At the SevenNet-0 (machine-learned potential) level, MgSrO4 (No. 14) shows an enthalpy of formation of -1.72 eV/atom.
According to DFT (PBE), substitutional cobalt in fcc Au (12.5% Co-doped) has a density of states within about 0.4 eV of the Fermi energy of 0.574 states/eV per atom, a spin polarization ratio near the Fermi energy of -42.85 %, a net spin magnetisation per cell of 1.948 μ_B and a largest atomic spin magnetic moment of 1.891 μ_B.
At the DFT (r2SCAN) level, Zn2Cd4SeSTe4 (No. 5) shows a harmonic average of the effective mass of holes over crystal directions of 0.231 m₀ and an enthalpy of mixing ΔH_mix from the Imm2 end members Cd2ZnSTe2 and Cd2ZnSeTe2 of -0.377 meV atom⁻¹.
At the DFT (r2SCAN) level, a Sn2Ni3Ag2(010) slab (No. 8) (t_film = 8.0 Å) shows a surface energy σ of 1.12 J/m^2.
At the DFT (PBE) level, Pb2SnGeCl8 (P2/m) shows an enthalpy of formation of -1.01 eV/atom.
At the r2SCAN+rVV10 level, a nanosheet of 2H-WS2 (No. 194) (1L) (remark: doubtful: it includes the strain energy of another functional's geometry) shows an enthalpy of formation of -0.90 eV/atom.
At the DFT (LDA) level, In2HgSe4 (No. 5) shows a computed bandgap of 0.49 eV. When In2HgSe4 (I-4) is measured, the band gap is 1.45 eV.
According to PBE+D3(BJ), the (110) surface plane of tiemannite (HgSe) (t_film = 11.1 Å) (remark: doubtful: it includes the strain energy of another functional's geometry) has a surface energy σ of 0.36 J/m^2.
At the DFT (PBEsol) level, a CoMnTi2(110) slab (No. 123) (t_film = 4.2 Å) (remark: doubtful) shows a surface energy σ of 2.58 J/m^2.
According to PW91, CsCl-type RbBr has a computed bandgap of 4.22 eV. In the lab, RbBr (NaCl structure, Fm-3m) shows a band gap of 7.51 eV.
According to PBE+SOC, a TaB(110) slab (No. 225) (t_film = 11.4 Å) has a density of states within about 0.2 eV of the Fermi energy of 0.523 states/eV per atom.
According to DFT (PBEsol), the (010) surface of FeCu4Al5 (C2/m) (4.0 Å film) has a mean nearest-neighbour distance of 2.455 Å, a z_max − z_min of the slab's atomic positions of 2.287 Å and a minimum nearest-neighbour distance of 2.415 Å.
According to PET-OMAD-S (machine-learned potential), molybdenum replacing hafnium in ordered Hf0.5Zr0.5N (No. 123) (1 of 8 replaced) has an energy of substitution of 3.44 eV.
At the DFT (LDA) level, a sheet of Mo3S4Se2 shows an ionization potential of 5.78 eV.
At the MACE-MPA-0 (machine-learned potential) level, a neutral aluminum vacancy (next to 4 Al, 4 Co, 4 Ni and 2 Ti) in Al2Ni2CoTi (No. 38) (24-site supercell, all Δμ = 0 relative to the elemental phases) shows a formation energy of 2.61 eV.
At the PBE+D3(BJ) level, a nanosheet of ordered W0.5Mo0.5S2 (No. 6) (1L) shows an electron affinity of 4.03 eV.
At the SevenNet-0 (machine-learned potential) level, W2MoSiGe5 (C2) shows an atomic volume of 15.1 Å³ per atom.
According to HSE06@PBE, a nanosheet of WSe2 has a computed bandgap of 2.11 eV.
At the PBE+D3(BJ) level, a sheet of VSSe (P3m1) (3 layers) (remark: doubtful) shows a work function φ of 4.91 eV.
According to DFT (PBE), a neutral iron vacancy (next to 4 Fe, 4 Pt and 4 Ta) in Pt3Fe3TaSc (No. 115) ((001)-oriented, in-plane biaxial strain of -1%, supercell size 32 atoms) has a density of states within about 0.4 eV of the Fermi energy of 0.668 states/eV per atom, a spin polarization ratio near the Fermi energy of -73.56 %, a net spin magnetisation per cell of 20.51 μ_B and a largest atomic spin magnetic moment of 2.311 μ_B.
According to DFT (PBEsol), the (010) surface of SnSi4C2Ge3 (Cm) (3.6 Å film) has an electron affinity of 4.03 eV.
According to PET-MAD-S 1.6+D3(BJ) (machine-learned potential), a nanosheet of BiSbSeTe2 (No. 160) (1L) has a cleavage energy of 0.35 J/m^2.
At the r2SCAN+rVV10 level, ε-FeSi (P213) shows an enthalpy of formation of -0.30 eV/atom. Experimentally, it has a formation enthalpy of -76.9 kJ/mol (298 K).
According to revPBE+D3(BJ), a neutral arsenic vacancy in NiAs-type AlAs (supercell size: 72 atoms, chemical potential limit: As-rich) (remark: doubtful: it includes the strain energy of another functional's geometry) has a formation energy of 2.16 eV.